Simulation summary

We ran DFT-r2SCAN on a nanosheet of MoTe₄Br (in-plane uniaxial ε = +2%, ⊥ shortest lattice translation) (remark: without LO-TO splitting) and found that its highest Γ-point phonon frequency is 279 cm⁻¹.

We ran DFT-PBE on villiaumite (NaF) and found that its static dielectric constant is 5. In experiments on NaF (Fm-3m), the static permittivity is 5.05 (tabulated).

When Ga2AlSb3 (P3m1) is calculated with DFT-PBE, the C44 is 23.94 GPa, the isotropic Poisson ratio (VRH) is 0.242, the estimated Vickers hardness (empirical correlation) is 4.215 GPa, the longitudinal sound velocity vl (polycrystalline) is 4.089 km/s, the polycrystalline transverse sound velocity is 2.386 km/s and the θD from the mean sound velocity is 253.5 K.

When MoCrB₄ (P6/mmm, #191) is calculated with DFT-PBE, the volume per atom is 8 A^3/atom.

When Sn₂BiTaO₆ (Amm2, #38) is calculated with MACE-MPA-0 (machine-learned potential), the volume per atom is 18 A^3/atom.

When Sc2GaAl2N5 (C2/m) is calculated with DFT-PBE, the harmonic mean of the directional hole effective masses is 0.479 m_0.

When NaHZnSiO₄ (P2₁2₁2₁, #19) ((100) plane strained biaxially by +1.5%) is calculated with HSE06@PBE (remark: doubtful: the k-points may have missed a band edge, or a crossing of bands), the calculated Eg is 5.4 eV.

When Mn₂Fe₅ (R3̄m, #166) is calculated with MEAM (force field), the bulk modulus K is 161 GPa.

When BiFeO3 (R3c) (-1.5% biaxial strain in the (0001) plane, other dimensions held) is calculated with DFT-PBEsol (remark: not the ground state), the mean nearest-neighbour distance is 2.012 angstrom, the minimum first-shell coordination distance d_min of Fe is 1.921 angstrom and the longest Fe bond length in the first coordination shell is 1.956 angstrom.

We ran PW91 on HfZrO4 (P21) (+2.4% biaxial strain in the (001) plane) and found that its calculated Eg is 3.8 eV.

We ran DFT-PBEsol on YGa₂InN₄ (I4̄m2, #119) (remark: without LO-TO splitting) and found that its highest Γ-point phonon frequency is 642 cm⁻¹.

When TaVP₂ (Imm2, #44) is calculated with MACE-MPA-0 (machine-learned potential), the volume per atom is 14 A^3/atom.

When TaVS₅ (I4mm, #107) (P = 1 GPa) is calculated with DFT-PBE, the density of states within about 0.2 eV of the Fermi energy is 0.560 states/eV per atom.

We ran DFT-PBE on La₂O₂Te (I4/mmm, #139) ((001) plane strained biaxially by +1%) and found that its volume per atom is 23 A^3/atom. Experimentally, unstrained La2O2Te (I4/mmm) has a volume of 22.13 Å³/atom (diffraction).

When ordered Ge₀.₂Si₀.₈C (I4̄m2, #119) is calculated with GFN1-xTB (tight binding), the calculated Eg is 2.0 eV.

We ran DFT-PBE on CuGaO₂ (P3m1, #156) and found that its volume per atom is 13 A^3/atom. Measurements on CuGaO2 (R-3m) find a volume of 11.32 Å³/atom (diffraction).

We ran DFT (LDA) on Cu (Fm-3m) and found that its density of states within about 0.2 eV of the Fermi energy is 0.288 states/eV per atom and its average vF is 11.11 10⁵ m/s.

When InGa₃Al₂N₆ (Cm, #8) (uniaxial strain ∥ [100]: +2%) is calculated with PBE0@PBE, the calculated Eg is 3.5 eV.

When pre-perovskite PbTiO₃ (I4/m, #87) ((001) plane strained biaxially by +1.5%) is calculated with DFT-PBE, the E_strained − E_unstrained is 1.173 meV/atom and the mean in-plane normal stress in the tension-positive convention is 1.057 GPa.

When Cd4HgTe5 (I-4) is calculated with Stillinger-Weber (force field), the volume per atom is 34 A^3/atom.

When alpha-GeTe ((0001) plane strained biaxially by -0.8%) is calculated with DFT-PBEsol, the volume per atom is 26 A^3/atom. In experiments on unstrained GeTe (Fm-3m), the volume is 27.16 Å³/atom (diffraction).

We ran PBE0@PBE on hexagonal GeSb₄Te₇ (P3̄m1, #164) ((0001) plane strained biaxially by -2%) (remark: doubtful: the step to a band edge, which was taken from another method's bands, may not hold here) and found that its calculated direct gap Eg,dir is 0.857 eV.

We ran HSE06@PBE on a sheet of BiSb5Te9 (+2% uniaxial strain along a shortest lattice vector) and found that its calculated direct gap Eg,dir is 1.209 eV.

We ran DFT-PBEsol on BiAsO4 (I41/a) and found that its volume per atom is 13 A^3/atom. Experiment gives BiAsO4 (I41/a) a volume of 12.58 Å³/atom (diffraction).